Calculated properties

MACE-MPA-0 (machine-learned potential) predicts that BaNiGa (P6$_{3}$/mmc, hexagonal) has an enthalpy of formation of -0.2 eV per atom.
r2SCAN+SOC gives palmierite-type Ba$_{3}$V$_{2}$O$_{8}$ (-1% (0001) biaxial strain) a V/N of 16 Å³ per atom. As measured, unstrained Ba3V2O8 (R-3m) has a volume of 15.79 Å³/atom (diffraction).